DFT results

FeO(OH)·H$_2$O (Cm, no. 8) was studied in r²SCAN+U+rVV10, where its volume equals 7.7 Å³/atom.

Li$_3$Ni$_3$MnO$_8$ (C2/m, no. 12) was studied in r²SCAN, where its volume equals 8.9 Å³/atom.

ThSe$_2$ (Fm$\bar{3}$m, no. 225) was studied in r²SCAN+rVV10, where its volume equals 28.1 Å³/atom. In the lab, ThSe2 (Pnma) shows a volume of 25.41 Å³/atom (diffraction).

Within GGA-PBE, Ta$_2$BAs (P6$_3$/mmc, no. 194) is found to have a volume of 14.9 Å³/atom.